orthorhombic strontium bismuth oxide Sr$_{2}$Bi$_{2}$O$_{5}$ (Pnma), silicon-on-bismuth substitution (site 2 of 2), sublattice concentration 1/8 by HSE06 → theoretical largest eigenvalue gap in the neighborhood of the Fermi level 1.230 eV, theoretical highest occupied to lowest unoccupied eigenvalue gap 1.208 eV, total magnetization of the cell 1 Bohr magnetons, maximum spin magnetic moment on a single atom 0.172 Bohr magnetons
rhombohedral magnesium mercury zinc telluride MgHg$_{2}$ZnTe$_{4}$ (R3m), bromine-on-tellurium substitution (next to 3 Hg and 1 Zn), sublattice concentration 1/16 by r2SCAN → theoretical largest eigenvalue gap in the neighborhood of the Fermi level 0.284 eV, theoretical highest occupied to lowest unoccupied eigenvalue gap 0.000 eV
tetragonal K$_{2}$HgSiTe$_{4}$ (I-42m), indium-on-mercury substitution, sublattice concentration 1/4 by HSE06 → theoretical largest eigenvalue gap in the neighborhood of the Fermi level 1.315 eV, theoretical highest occupied to lowest unoccupied eigenvalue gap 0.000 eV
WMoS2Te2 (R3m) by HSE06 → theoretical largest eigenvalue gap in the neighborhood of the Fermi level 0.645 eV, theoretical highest occupied to lowest unoccupied eigenvalue gap 0.645 eV
In4Sn3O12 (P1), Mg substituting for In (site 3 of 4), 1 in 8 by r2SCAN (remark: doubtful) → theoretical largest eigenvalue gap in the neighborhood of the Fermi level 1.510 eV; vs lab value: In4Sn3O12 (alloy, R-3): optical gap 3.8 eV (film, UV absorption edge)
mcbirneyite (Cu$_{3}$V$_{2}$O$_{8}$) by GW (G0W0@r2SCAN) → theoretical largest eigenvalue gap in the neighborhood of the Fermi level 2.508 eV, theoretical highest occupied to lowest unoccupied eigenvalue gap 2.508 eV; vs lab value: band gap 2.18 eV (powder, diffuse reflectance)
triclinic In$_{5}$Ga$_{2}$AsSb$_{6}$ (P1), neutral indium on the gallium site (next to 2 As and 2 Sb), 28-site supercell by CAM-B3LYP → theoretical largest eigenvalue gap in the neighborhood of the Fermi level 2.326 eV, theoretical highest occupied to lowest unoccupied eigenvalue gap 2.326 eV
monoclinic ordered InP$_{0.25}$As$_{0.75}$ (Pm) by HSE06 → theoretical largest eigenvalue gap in the neighborhood of the Fermi level 0.616 eV, theoretical highest occupied to lowest unoccupied eigenvalue gap 0.616 eV
Sr2Hf3S8 (C2/m) by M05-2X → theoretical largest eigenvalue gap in the neighborhood of the Fermi level 4.998 eV, theoretical highest occupied to lowest unoccupied eigenvalue gap 4.998 eV
monoclinic zirconium molybdenum oxide ZrMo$_{2}$O$_{8}$ (C2/m) by rVV10 → theoretical largest eigenvalue gap in the neighborhood of the Fermi level 2.977 eV, theoretical highest occupied to lowest unoccupied eigenvalue gap 2.977 eV
monoclinic In$_{4}$Al$_{3}$AsSb$_{6}$ (Cm), neutral arsenic interstitial, 42-site supercell by mTASK (remark: doubtful: the moment doesn't fit the electron count, so bands are partly filled on this k-mesh) → theoretical largest eigenvalue gap in the neighborhood of the Fermi level 1.377 eV, theoretical highest occupied to lowest unoccupied eigenvalue gap 0.000 eV
monoclinic Sb$_{2}$SSeI$_{2}$ (Pm) by HSE06+D3(BJ) → theoretical largest eigenvalue gap in the neighborhood of the Fermi level 1.406 eV, theoretical highest occupied to lowest unoccupied eigenvalue gap 1.406 eV
cubic ordered Mg$_{0.75}$Zn$_{0.25}$O (P-43m) by DD-r2SCANH → theoretical largest eigenvalue gap in the neighborhood of the Fermi level 5.950 eV, theoretical highest occupied to lowest unoccupied eigenvalue gap 5.950 eV
rhombohedral ZnCr$_{2}$GeO$_{6}$ (R3), tin-on-germanium substitution, sublattice concentration 1/4 by HSE06 → theoretical largest eigenvalue gap in the neighborhood of the Fermi level 4.215 eV, theoretical highest occupied to lowest unoccupied eigenvalue gap 4.215 eV, total magnetization of the cell 24 Bohr magnetons, maximum spin magnetic moment on a single atom 2.634 Bohr magnetons
monoclinic Li$_{4}$Ca$_{3}$Si$_{2}$N$_{6}$ (C2/m), neutral missing nitrogen atom (4-fold site), 30-site supercell by DSH → theoretical largest eigenvalue gap in the neighborhood of the Fermi level 1.663 eV, theoretical highest occupied to lowest unoccupied eigenvalue gap 1.484 eV, total magnetization of the cell 1 Bohr magnetons, maximum spin magnetic moment on a single atom 0.073 Bohr magnetons
cubic CsYbBr$_{3}$ (Pm-3m) by DD-r2SCANH (remark: 4f levels left out) → theoretical largest eigenvalue gap in the neighborhood of the Fermi level 6.909 eV, theoretical highest occupied to lowest unoccupied eigenvalue gap 6.909 eV
C40 CrSi$_{2}$ by PBE0 → theoretical largest eigenvalue gap in the neighborhood of the Fermi level 1.988 eV, theoretical highest occupied to lowest unoccupied eigenvalue gap 1.988 eV; vs lab value: band gap 0.3 eV (approximate)
monoclinic cesium strontium nitride CsSrN$_{9}$ (C2/c), sulfur-on-nitrogen substitution (site 2 of 5), sublattice concentration 1/36 by r2SCAN+D4 → theoretical largest eigenvalue gap in the neighborhood of the Fermi level 1.592 eV, theoretical highest occupied to lowest unoccupied eigenvalue gap 1.592 eV
B-Nb2O5 (C2/c), V substituting for Nb, 5% V by HSE06 → theoretical largest eigenvalue gap in the neighborhood of the Fermi level 3.776 eV, theoretical highest occupied to lowest unoccupied eigenvalue gap 3.776 eV; vs lab value: undoped Nb2O5 (orthorhombic, Pbam): band gap 3.5 eV
delafossite AgInO$_{2}$, antimony-on-indium substitution, sublattice concentration 1/7 by PBEsol → theoretical largest eigenvalue gap in the neighborhood of the Fermi level 0.489 eV, theoretical highest occupied to lowest unoccupied eigenvalue gap 0.489 eV; vs lab value: undoped AgInO2 (α, delafossite, R-3m): band gap 1.9 eV
tetragonal CuIn$_{3}$P$_{2}$Te$_{2}$ (P-4m2) by r2SCAN → theoretical largest eigenvalue gap in the neighborhood of the Fermi level 0.268 eV, theoretical highest occupied to lowest unoccupied eigenvalue gap 0.268 eV
orthorhombic hafnium tin oxide HfSnO$_{4}$ (Pmmm), bismuth-on-hafnium substitution (site 2 of 2), sublattice concentration 1/4 by r2SCAN (remark: doubtful) → theoretical largest eigenvalue gap in the neighborhood of the Fermi level 1.010 eV
trigonal strontium zinc oxide SrZnO$_{2}$ (P3$_{1}$21), nitrogen-on-oxygen substitution, sublattice concentration 1/18 by vdW-DF2 → theoretical largest eigenvalue gap in the neighborhood of the Fermi level 1.380 eV, theoretical highest occupied to lowest unoccupied eigenvalue gap 0.540 eV; vs lab value: SrZnO2 (Pnma): band gap 3.95 eV (nanostructure, optical absorption edge)
monoclinic strontium yttrium silver selenide SrYAgSe$_{3}$ (C2/m) by r2SCAN → theoretical largest eigenvalue gap in the neighborhood of the Fermi level 1.095 eV, theoretical highest occupied to lowest unoccupied eigenvalue gap 1.095 eV